Compound	Symmetry	System	Theory	Remark	Result	lab value
WN	P63mc	+2% biaxial strain in the (0001) plane	DFT-r2SCAN	-	lattice constant a 2.961 Å; lattice constant c 6.351 Å; density 13.62 g/cm³; mean distance to the nearest neighbour 1.987 Å; shortest distance from W to its first shell of neighbours 1.987 Å; longest distance from W to its first shell of neighbours 2.082 Å	unstrained WN (phase not stated): density 15940 kg/m³
Mg5ZnO6	C2/m	biaxial ε_∥ = +2%, (001) plane	DFT-PBE	-	volume 10 Å³ per atom	-
yttrium orthoaluminate	Imma	-	DFT-r2SCAN	-	shear modulus (Hill average) 107.4 GPa; Young's modulus (Hill average) 274.8 GPa; energy relative to the R-3c structure -1.23 meV/atom; Poisson's ratio (Hill average) 0.279; longitudinal speed of sound in a polycrystal 8.071 km/s	YAlO3 (Pnma): longitudinal speed of sound 8.127 km/s (isotropic value from measured K)
HfWN2	P4/mmm	-	DFT-PBEsol	-	density 15.18 g/cm³; mean distance to the nearest neighbour 2.201 Å; lattice constant a 3.112 Å; lattice constant c 4.409 Å; mean distance from the Hf site to its 6 nearest neighbours 2.202 Å	-
ordered Sn0.5Ge0.5Te	C2/m	chemically ordered, C2/m	LAK	doubtful: it includes the strain energy of another functional's geometry	formation energy 0.0 eV per atom	-
LiCoF4	P2_1/c	-	revPBE	-	largest spin moment on one atom 3.042 μB	ordered moment 3.62 μB (for Co, at 2 K, by neutron diffraction, on a powder)
monoclinic hafnia	P2_1/c	-	MS2	doubtful: it includes the strain energy of another functional's geometry	formation energy -3.7 eV per atom	formation enthalpy -1144.7 kJ/mol (monoclinic, 298 K)
SrCa2F6	I4/mmm	-	DFT-PBE	-	shear modulus (Hill average) 34.28 GPa; Young's modulus (Hill average) 88.86 GPa; elastic constant C11 115.0 GPa; elastic constant C12 61.09 GPa; elastic constant C13 39.76 GPa	-